First-principles data

crystal	symmetry	theory	average volume per atom [Å³ per atom]	measured
cubic ScTi3O	Pm-3m	DFT-r2SCAN	15.2	-
bcc Fe	Im-3m	DFT-r2SCAN	11.7	volume = 11.64 Å³/atom (10 K, diffraction)
monoclinic HgBe2Te3	Cc	r2SCAN+rVV10	25.8	-
orthorhombic MgScCrS4	Imma	DFT-r2SCAN	20.2	-